| Formula | Symmetry | System | Theory | Result | experimental value |
|---|---|---|---|---|---|
| HoRu2Ge2 | I4/mmm | - | PBEsol | a 4.209 angstrom; cell parameter along the c axis 9.817 angstrom; ρ 9.785 g/cm^3; nearest-neighbor distance averaged over all atoms 2.577 angstrom | a = 4.211, c = 9.801 Å (CeAl2Ga2 type) |
| Sr2HfSnO6 | Fm-3m | - | PBE | a 8.254 angstrom; ρ 6.715 g/cm^3; nearest-neighbor distance averaged over all atoms 2.233 angstrom | - |
| Hf3NbFe8 | P3m1 | - | PBE | a 4.905 angstrom; cell parameter along the c axis 7.982 angstrom; ρ 10.73 g/cm^3; nearest-neighbor distance averaged over all atoms 2.574 angstrom; shortest bond length from Hf to its first coordination sphere 2.823 angstrom; maximum distance from Hf to its first-shell neighbors 3.019 angstrom | - |
| ilmenite-type lithium niobate | R-3 | -2.4% biaxial strain parallel to (0001) | PBEsol | a 5.070 angstrom; cell parameter along the c axis 14.31 angstrom; ρ 4.624 g/cm^3; nearest-neighbor distance averaged over all atoms 1.914 angstrom; shortest bond length from O to its first coordination sphere 1.873 angstrom; maximum distance from O to its first-shell neighbors 2.203 angstrom | unstrained LiNbO3 (R-3): a = 5.212, c = 14.356 Å (powder, Powder X-ray Rietveld refinement); unstrained LiNbO3 (trigonal, R3c): density 4.64 g/cm³ (X-ray density) |
| Cs2Pb2Cl3Br3 | P4mm | P = 2 GPa | PBEsol | a 5.580 angstrom; cell parameter along the c axis 11.35 angstrom; ρ 4.825 g/cm^3; nearest-neighbor distance averaged over all atoms 2.976 angstrom; shortest bond length from Cs to its first coordination sphere 3.671 angstrom; maximum distance from Cs to its first-shell neighbors 3.959 angstrom | - |
| Ga2AlAs3 | P-4m2 | +1.5% biaxial strain in the (110) plane | PBEsol | a 4.027 angstrom; cell parameter along the c axis 17.29 angstrom; ρ 4.635 g/cm^3; nearest-neighbor distance averaged over all atoms 2.474 angstrom; shortest bond length from Al to its first coordination sphere 2.472 angstrom; maximum distance from Al to its first-shell neighbors 2.472 angstrom | - |
| potassium chromium disulfide | R-3m | FM state | r2SCAN | a 3.648 angstrom; cell parameter along the c axis 21.25 angstrom; ρ 3.157 g/cm^3; nearest-neighbor distance averaged over all atoms 2.617 angstrom | KCrS2 (F5_1 type, R-3m): a = 3.62, c = 21.2 Å |
| Zr2N2O | I4/mmm | P = 3 GPa | PBEsol | a 3.961 angstrom; cell parameter along the c axis 10.99 angstrom; ρ 4.364 g/cm^3; nearest-neighbor distance averaged over all atoms 2.023 angstrom; shortest bond length from N to its first coordination sphere 2.135 angstrom; maximum distance from N to its first-shell neighbors 2.135 angstrom | - |